Simulation summary

SrSnP2O8 (space group C2/m) by DFT-r2SCAN => volume 13.3 Å³/atom; vs experiment: SrSnP2O8 (C2/c): volume = 13.23 Å³/atom (293 K, diffraction)
LaYCu2O4 (space group P-3m1) by DFT-HSE06 => volume 16.7 Å³/atom
ZrVCu2Ge4 (space group P4mm) by DFT-HSE06 => volume 15.2 Å³/atom
IrTe6Cl3 (space group R-3c) by rev-vdW-DF2 => volume 29.2 Å³/atom
CaLaLiIn (space group P42/mmc) by DFT-PBEsol => volume 28.5 Å³/atom
Mn3Ni (space group I4/mmm), at 2 GPa by DFT-PBEsol (remark: doubtful) => volume 10.5 Å³/atom
MgCoPI (space group Pmm2) by MACE-MPA-0 (machine-learned potential) => volume 24.5 Å³/atom
ScAg3As2O8 (space group C2/m), (100) in-plane biaxial strain of +2.4% by DFT-PBEsol => volume 13.5 Å³/atom
CoNiCu4Al4 (space group Cm) by PET-OMat-S (machine-learned potential) => volume 13.3 Å³/atom
ordered Ta0.75Nb0.25Mo (space group P4/mmm) by mBEEF => volume 16.2 Å³/atom
ScIrRu2 (space group P4/mmm) by DFT-PBEsol => volume 14.6 Å³/atom
Mg2FeCu3 (space group R-3m) by DFT-r2SCAN (remark: not the ground state) => volume 14.4 Å³/atom